Ta2F (Fmmm), neutral F vacancy, 36-atom cell, Ta-rich by GGA-PBEsol -> defect formation energy 2.5 eV
PtNiSi2, film with its surfaces parallel to the (010) planes, roughly 11 angstroms thick, using the ordered phase's crystallographic axes, outermost silicon atoms replaced by germanium by GGA-PBEsol -> density of states N(E) averaged over approximately EF ± 0.2 eV 0.389 states/eV per atom
MoTi3S8 (#65) by r²SCAN -> atomic volume 19 Å³/atom
GeSi7(010) surface (#35), 4.7 Å film with H-terminated surfaces by LDA -> ionisation energy 5.2 eV
InGa4Sb5(11-20) surface (#160), film thickness 4.4 Å by GGA-PBEsol -> electron affinity (EA) 3.9 eV
Mo3Al(010) surface (#71), film thickness 6.6 Å by GGA-PBEsol -> work function Φ 4.9 eV
MgCdCl4, neutral Cd vacancy in a sheet, 24-atom cell by HSE03 -> calculated electronic gap between occupied and empty levels 2.822 eV
Sb2SeTe2 (#1), neutral O interstitial defect (O_i), relative to the pure elements, supercell of 30 atoms by PBE+D3 (remark: doubtful: it includes the strain energy of another functional's geometry) -> defect formation energy -0.4 eV
SnGe3Si2N8 (#6) by HSE -> calculated largest energy gap near the Fermi level 3.727 eV, calculated electronic gap between occupied and empty levels 3.727 eV
CuPt-type InGaP2(11-20) surface, film thickness 8.1 Å by GGA-PBEsol -> electron affinity (EA) 4.0 eV
CoPtAl2(110) surface (#123), film thickness 6.4 Å by GGA-PBE -> specific surface energy 1.4 J m-2
Na6AuAgO4 (Cmmm) by GGA-PBE -> calculated VBM–CBM gap 1.7 eV
WRuO4(100) surface (#65), film thickness 6.8 Å by GGA-PBE -> work function Φ 5.7 eV
InS (#12), nanosheet, 5 layers thick by r2SCAN+D4 -> cleaving energy 0.4 J m-2
Ta2PdS6 (#12) by PBE+D3(BJ) -> density of states N(E) averaged over approximately EF ± 0.4 eV 0.138 states/eV per atom
ZrSn3Se8 (#164), nanosheet, 1-layer-thick film by PET-OMat-S+D3(BJ) (machine-learned potential) -> cleaving energy 0.4 J m-2
ScPdZnAl(110) surface (#216), film thickness 9.0 Å by GGA-PBE -> specific surface energy 1.2 J m-2
TaGeSi(0001) surface (#153), film thickness 4.4 Å by GGA-PBEsol -> density of states N(E) averaged over approximately EF ± 0.2 eV 0.573 states/eV per atom
LiC (#71) by MACE-MPA-0+D3(BJ) (machine-learned potential) -> atomic volume 11 Å³/atom; vs experiment: volume 11.99 Å³/atom (diffraction)
AlBN2, (11-20) film, about 7 Å thick (on the ordered crystal's own axes), with In for the outermost Al by GGA-PBE -> ionisation energy 4.1 eV
Ge2SSe (#11), nanosheet, 1-layer-thick film by rVV10 -> electron affinity (EA) 3.4 eV
LiNaS (#216) by PBE0@PBE -> calculated VBM–CBM gap 4.8 eV
2H-WSSe (P63mc), sheet, 3 layers by LDA -> calculated smallest valence-to-conduction band gap at the same k-point 0.719 eV; vs experiment: WSSe (alloy, P63/mmc): optical gap 1.77 eV (1 layer, micro-photoluminescence peak)
Y4InN5 (Immm) by HSE06@PBE -> calculated VBM–CBM gap 1.9 eV
NbSe2, neutral vacant Nb site (Va_Nb) in a sheet, 36-atom supercell by GGA-PBE -> work function Φ 5.0 eV
Li2AgCd(110) surface (#216), film thickness 9.1 Å by GGA-PBEsol -> specific surface energy 0.9 J m-2
AgTlSe (Pnma), (010) surface, 9.2 Å film by PET-MAD-S 1.6 (machine-learned potential) -> specific surface energy 0.3 J m-2
V2MoRu (#225) by r²SCAN -> atomic volume 14 Å³/atom
MnAs2O6 (#162) by GGA-PBEsol -> maximum site-projected spin moment 4.175 μ_B
LaLu3Zr4O14 (R-3m) by SevenNet-l3i5 (machine-learned potential) -> Hill shear modulus 82.46 GPa, Young's modulus (Voigt–Reuss–Hill average) 211.7 GPa, highest Γ-point phonon frequency of the simulation cell 754.0 cm⁻¹
La2O2Se (#164), substitutional As on the Se site (As_Se), 1 of 6 replaced by WC (remark: doubtful: the moment doesn't fit the electron count, so bands are partly filled on this k-mesh) -> net spin magnetic moment per cell 0.772 μ_B, maximum site-projected spin moment 0.489 μ_B
CrMoO6 (#6) by PBE+D3(BJ) -> static dielectric constant κ 7